We ran PET-OMAD-S+D3(BJ) (machine-learned potential) on LaYO3 (lanthanum yttrium oxide) [No. 156] (+1.5% uniaxial deformation along [0001], cell otherwise fixed) (remark: without LO-TO splitting) and found that its highest Γ-point phonon frequency is 453 cm^-1. When ZnO [F-43m] is calculated with Tersoff (force field) (remark: without LO-TO splitting), the highest Γ-point phonon frequency is 661 cm^-1. Measurements on ZnO (P63mc) find a highest zone-centre phonon of 551.7 cm⁻¹ (single crystal, 10 K, inelastic neutron scattering). When In1 Pd1 [No. 221] is calculated with DFT-PBE (remark: without LO-TO splitting), the highest Γ-point phonon frequency is 132 cm^-1. When ScNbMo2 [P2/m] is calculated with DFT-PBEsol (remark: without LO-TO splitting), the highest Γ-point phonon frequency is 286 cm^-1.